Calculated properties

Q: What does GFN1-xTB (tight binding) give for Ti3V3C2N4 (C2/m) (remark: without LO-TO splitting)?
A: The ω_max(Γ) is 569 1/cm.

Task: estimate the r2SCAN+D3(BJ) result for zincblende boron nitride (under an applied pressure of 3 GPa).
Answer: ε∞ (isotropic average) 4.440, static refractive index n(0) averaged over directions 2.107 and ne − no 0.000
Experiment gives BN (hexagonal layered (hBN), P63/mmc) at ambient pressure a size of the birefringence of 0.9 (single crystal, at 250 nm, optically negative, imaging spectroscopic ellipsometry). Experiment gives BN (zincblende, F-43m) at ambient pressure an electronic permittivity of 4.46 (300 K) and a refractive index of 2.117 (visible range).

Q: What does DFT-PBE give for ZnMnSeS (P3m1) (-0.8% biaxial strain in the (0001) plane)?
A: The max. atomic spin moment ms is 4.253 Bohr magnetons, the strain energy is 1.075 meV atom⁻¹ and the mean in-plane normal stress in the tension-positive convention is -0.799 GPa.

Task: estimate the DFT-r2SCAN result for Ga2 In2 P3 Sb1 (No. 35) (ordered variant in Imm2) (remark: doubtful: it includes the strain energy of another functional's geometry).
Answer: energy per atom referenced to the Amm2 atomic arrangement -3.420 meV atom⁻¹

Task: estimate the DFT-PBEsol result for BaFe2HfO6 (P4/mmm) (remark: doubtful).
Answer: formation energy per atom -2.0 eV atom⁻¹

Q: What does MACE-MPA-0 (machine-learned potential) give for Mg2SSe (P3m1)?
A: The bulk modulus is 49 GPa.

Q: What does DFT-PBE give for Pt3 Se8 Zr1 (No. 10)?
A: The near-Fermi-level density of states (DOS, window half-width ≈ 0.4 eV) is 0.259 states/eV per atom.

Task: estimate the MACE-MPA-0 (machine-learned potential) result for Fe1 Ge2 Se1 Te2 (No. 156) (remark: not the ground state).
Answer: formation energy per atom 0.0 eV atom⁻¹

Q: What does DFT-PBEsol give for LiFe6Ge4 (R-3m) (+1.5% biaxial strain in the (0001) plane)?
A: The max. atomic spin moment ms is 1.692 Bohr magnetons and the mean in-plane normal stress in the tension-positive convention is 4.749 GPa.

Task: estimate the DFT-PBEsol result for Co1 Ge2 Ir1 Si2 (No. 166).
Answer: ρ_calc 8.448 g/cm3, average nearest-neighbor distance 2.358 angstrom, a-axis length 3.917 angstrom, c-axis length 20.09 angstrom and mean distance d_avg of the 8 nearest atoms from the Ir site 2.524 angstrom

Task: estimate the DFT-PBE result for Zr4InAlC2 (P-6m2) (on the lattice of Zr4CdAlC2).
Answer: near-Fermi-level density of states (DOS, window half-width ≈ 0.2 eV) 0.315 states/eV per atom

Q: What does PBE+D3(BJ) give for Mo1 S8 W3 (No. 187)?
A: The atomic volume is 17 Å³/atom.

Task: estimate the DFT-PBEsol result for As2 Ba1 Hg1 Sr1 (No. 156).
Answer: bulk modulus 42 GPa

Task: estimate the DFT-PBE result for Cr2O3 (R-3c).
Answer: max. atomic spin moment ms 2.563 Bohr magnetons
As measured, it has an ordered moment of 2.76 μB (for Cr, extrapolated to 0 K).

Q: What does MACE-MPA-0 (machine-learned potential) give for Er1 Nb1 O2 (No. 166)?
A: The atomic volume is 12 Å³/atom.

Q: What does DFT-PBE give for Ti3Si3S2O2 (C2)?
A: The average first-shell bond length around the Si site is 2.440 angstrom.

Q: What does DFT (LDA) give for Si2 Ti1 Zr1 (No. 59) (under an applied pressure of 12 GPa)?
A: The computed energy band gap is 0.0 eV.

Q: What does LAK give for Al3 N1 P1 Sb1 (No. 156)?
A: The formation energy per atom is -0.3 eV atom⁻¹.

Task: estimate the PW91 result for Hf2 O8 Si1 W1 (No. 6).
Answer: near-Fermi-level density of states (DOS, window half-width ≈ 0.4 eV) 0.231 states/eV per atom

Task: estimate the PET-OMat-S (machine-learned potential) result for F2 N2 Pb1 V1 (No. 6).
Answer: atomic volume 15 Å³/atom

Task: estimate the DFT-PBEsol result for Ge1 O1 P2 Si1 (No. 9).
Answer: atomic volume 19 Å³/atom

Task: estimate the DFT-PBE result for Au5 Co1 Cu4 (No. 74).
Answer: a-axis length 3.697 angstrom, b-axis lattice constant 4.005 angstrom and c-axis length 40.48 angstrom

Task: estimate the PET-MAD-S 1.6+D3(BJ) (machine-learned potential) result for Mg3Cd5Te8 (Pm).
Answer: atomic volume 34 Å³/atom

Q: What does DFT-PBEsol give for cubic strontium ferromolybdate (under an applied pressure of 4.5 GPa)?
A: The magnetization M is 0.4 μB/atom.
In the lab, Sr2FeMoO6 (B-site ordered tetragonal double perovskite, I4/m) at ambient pressure shows a saturation moment per atom of 0.38 μB (ceramic, 5 K, SQUID magnetometry).

Q: What does DFT-PBEsol give for Te2Se7 (P1) (at 2 GPa)?
A: The distance from selenium to the furthest atom in its first coordination sphere is 2.663 angstrom and the relative volume change is -5.728 %.

Task: estimate the DFT-PBEsol result for a freestanding sheet of hafnium disulphide (HfS2) (lattice parameters set to HfSe2 values).
Answer: CBM depth below vacuum 5.0 eV

Task: estimate the DFT-PBE result for cubic ZrO2 (Fm-3m).
Answer: computed minimum direct band gap 3.846 eV
When ZrO2 (monoclinic, P21/c) is measured, the smallest direct gap is 5.3 eV (electron energy loss spectroscopy).

Task: estimate the MACE-MPA-0 (machine-learned potential) result for Ba2 La1 O8 Ti3 (No. 123).
Answer: formation energy per atom -3.2 eV atom⁻¹

Q: What does DFT-PBEsol give for lanthanum pentanickel (LaNi5) (No. 191) (lattice parameters set to LuNi5 values)?
A: The magnetization M is 0.2 μB/atom.

Task: estimate the DFT (LDA) result for a freestanding sheet of gallium(II) telluride (GaTe) (under an in-plane biaxial strain of +3%).
Answer: ionization potential (IP) 5.4 eV

Task: estimate the DFT-PBE result for Sb2FeGaO6 (R3) (-2% biaxial strain in the (0001) plane).
Answer: max. atomic spin moment ms 4.108 Bohr magnetons

Q: What does SevenNet-l3i5 (machine-learned potential) give for WMo3Si8 (C2/m) (+0.8% biaxial strain in the (001) plane)?
A: The atomic volume is 14 Å³/atom.